At the r2SCAN+U and HSE06 level, monoclinic Mn2WO5 [#15] (remark: has imaginary modes) shows a high-frequency dielectric constant ε∞ of 4.99, an index of refraction (n) of 2.23, a birefringence δ of 0.103, a normal-incidence reflectance below the band gap of 0.146, an electronic contribution to the polarizability of 12.9 Å³ per formula unit and a highest LO frequency of the IR-active modes of 775 cm⁻¹. At the HSE06 hybrid DFT level, RuP3 [P-1] shows a high-frequency dielectric constant ε∞ of 14.0, an index of refraction (n) of 3.75, a birefringence δ of 0.172, a normal-incidence reflectance below the band gap of 0.335 and an electronic contribution to the polarizability of 11.9 Å³ per formula unit. According to HSE06 hybrid DFT, MgGa2GeO6 [C2/c] has a high-frequency dielectric constant ε∞ of 3.13, an index of refraction (n) of 1.77, a birefringence δ of 0.017, a normal-incidence reflectance below the band gap of 0.077 and an electronic contribution to the polarizability of 11.7 Å³ per formula unit. At the r2SCAN meta-GGA level, trigonal LaScTeO6 [#163] shows a high-frequency dielectric constant ε∞ of 3.75, an ionic contribution to the dielectric constant of 11.7, an index of refraction (n) of 1.94, a birefringence δ of 0.100, a normal-incidence reflectance below the band gap of 0.102 and an electronic contribution to the polarizability of 14.5 Å³ per formula unit. According to HSE06 hybrid DFT, monoclinic IrSiS [#14] has a high-frequency dielectric constant ε∞ of 11.9, an index of refraction (n) of 3.45, a birefringence δ of 0.167, a normal-incidence reflectance below the band gap of 0.304 and an electronic contribution to the polarizability of 8.96 Å³ per formula unit. According to HSE06 hybrid DFT, monoclinic Ba5CaTe6 [#12] has a high-frequency dielectric constant ε∞ of 5.39, an index of refraction (n) of 2.32, a birefringence δ of 0.002, a normal-incidence reflectance below the band gap of 0.158 and an electronic contribution to the polarizability of 70.2 Å³ per formula unit. According to r2SCAN meta-GGA, PbFCl-type HoSF has a high-frequency dielectric constant ε∞ of 5.36, an ionic contribution to the dielectric constant of 9.97, an index of refraction (n) of 2.31, a birefringence δ of 0.290, a normal-incidence reflectance below the band gap of 0.157 and an electronic contribution to the polarizability of 6.71 Å³ per formula unit. According to r2SCAN and r2SCAN+rVV10, BaSrSnSe4 [Ama2] (remark: has imaginary modes) has a high-frequency dielectric constant ε∞ of 5.43, an index of refraction (n) of 2.33, a birefringence δ of 0.079, a normal-incidence reflectance below the band gap of 0.159, an electronic contribution to the polarizability of 32.1 Å³ per formula unit and a highest LO frequency of the IR-active modes of 256 cm⁻¹. According to r2SCAN and r2SCAN+rVV10, monoclinic BaAgInTe3 [#11] has a high-frequency dielectric constant ε∞ of 7.99, an ionic contribution to the dielectric constant of 5.22, an index of refraction (n) of 2.83, a birefringence δ of 0.174, a normal-incidence reflectance below the band gap of 0.228 and an electronic contribution to the polarizability of 35.3 Å³ per formula unit. According to HSE06 hybrid DFT, rhombohedral Bi6O8S [#148] has a high-frequency dielectric constant ε∞ of 5.86, an index of refraction (n) of 2.42, a birefringence δ of 0.022, a normal-incidence reflectance below the band gap of 0.173 and an electronic contribution to the polarizability of 41.4 Å³ per formula unit. According to r2SCAN and r2SCAN+rVV10, CsCl-type SrTe has a high-frequency dielectric constant ε∞ of 6.88, an ionic contribution to the dielectric constant of 16.8, an index of refraction (n) of 2.62, a birefringence δ of 0.000, a normal-incidence reflectance below the band gap of 0.201 and an electronic contribution to the polarizability of 10.5 Å³ per formula unit. When SrTe (Fm-3m) is measured, the refractive index is 2.408 (at 589 nm). According to HSE06 hybrid DFT, rhombohedral Sb2SeS2 [#166] has a high-frequency dielectric constant ε∞ of 16.1, an index of refraction (n) of 4.02, a birefringence δ of 1.322, a normal-incidence reflectance below the band gap of 0.362 and an electronic contribution to the polarizability of 25.2 Å³ per formula unit. At the r2SCAN meta-GGA level, orthorhombic Ir2S3 [#60] shows a high-frequency dielectric constant ε∞ of 16.4, an ionic contribution to the dielectric constant of 1.12, an index of refraction (n) of 4.05, a birefringence δ of 0.247, a normal-incidence reflectance below the band gap of 0.365 and an electronic contribution to the polarizability of 15.8 Å³ per formula unit. At the HSE06 hybrid DFT level, cuspidine-type Gd4Ga2O9 shows a high-frequency dielectric constant ε∞ of 3.57, an index of refraction (n) of 1.89, a birefringence δ of 0.027, a normal-incidence reflectance below the band gap of 0.095 and an electronic contribution to the polarizability of 23.9 Å³ per formula unit. According to HSE06 hybrid DFT, high-pressure clinoenstatite (MgSiO3) [C2/c] has a high-frequency dielectric constant ε∞ of 2.74, an index of refraction (n) of 1.65, a birefringence δ of 0.015, a normal-incidence reflectance below the band gap of 0.061 and an electronic contribution to the polarizability of 4.42 Å³ per formula unit. Measurements on MgSiO3 (Pbca) find an electronic permittivity of 2.66 (along c, 60 K, polarised infrared reflectance). Measurements on MgSiO3 (enstatite) find a refractive index of 1.65 (approximate average index). Measurements on MgSiO3 (enstatite, Pbca) find a size of the birefringence of 0.01 (at 589 nm). At the HSE06 hybrid DFT level, rhombohedral Sc2S3 [#148] shows a high-frequency dielectric constant ε∞ of 6.28, an index of refraction (n) of 2.51, a birefringence δ of 0.111, a normal-incidence reflectance below the band gap of 0.184 and an electronic contribution to the polarizability of 16.6 Å³ per formula unit.